Computed values

## Mg₂CdPbSeTe₃ (Pm)
r2SCAN results
atomic volume: 34.0 Å^3/atom

## HfWSi2C4 (P3m1), P3m1 order with 20% unlike pairs
LAK results
electronic DOS in a window of about ±0.4 eV centered on the Fermi energy: 0.324 states/eV per atom

## LaSc₃As₄Se₄ (Pm)
evGW0@r2SCAN results
computed lowest direct band-gap energy E_dir: 0.895 eV

## C40 CrSi₂ (P6₂22), +1% strain along [0001], no Poisson relaxation
HSE06 results
computed lowest direct band-gap energy E_dir: 1.484 eV
measured: unstrained CrSi2 (P6222): smallest direct gap 0.67 eV (optical absorption)

## Ba-Ir compound BaIr (R3̄m)
HSE06 results
computed Eg: 0.00 eV

## U4Ir4TlIn (P4/m), +0.75% biaxial strain in the (001) plane
CHGNet 0.3.0 (machine-learned potential) results
atomic volume: 21.4 Å^3/atom

## nickel tantalum chloride NiTa₂Cl₁₂ (P1̄), -1.2% strain applied along the [100] axis
HSE06 results
remark: doubtful
me*: 2.57 m0

## Y5As (R-3m)
PBEsol results
lowest zone-center optical phonon frequency (negative if imaginary): 38.72 1/cm

## LiCa₄TaNb₂O₁₂ (I4/mmm)
r2SCAN results
remark: doubtful
hole conductivity effective mass (directional harmonic mean): 1.315 m0

## ordered Ba₀.₇₅Ca₀.₂₅TaIr (I4mm)
PET-MAD-S 1.6 (machine-learned potential) results
formation energy per atom: -0.42 eV/atom

## ordered Cs₀.₅Rb₀.₅MgBi (P4mm)
GW (G₀W₀@HSE06) results
computed Eg: 1.35 eV

## Sr2PI (R-3m), on the lattice of Sr2AsI
r2SCAN results
bulk elastic modulus: 26 GPa

## lead zinc telluride PbZnTe₂ (I4̄2d)
r2SCAN0 results
computed Eg: 1.95 eV

## Pt-Zn compound PtZn₈ (I4/mmm), (001) biaxial strain, ε = +2%
r2SCAN results
strain component in the direction normal to (001): -2.422 %

## C₁₈H₄Cl₄N₄S₄ (P1̄)
HSE06+D3 results
atomic volume: 14.3 Å^3/atom
measured: volume 13.47 Å³/atom (93 K, diffraction)

## scandium iron germanide ScFeGe (I4/mmm), spin-unpolarized
AM05 results
remark: doubtful: it includes the strain energy of another functional's geometry
ΔE relative to the FM-initialized calculation: -0.71 meV per Fe atom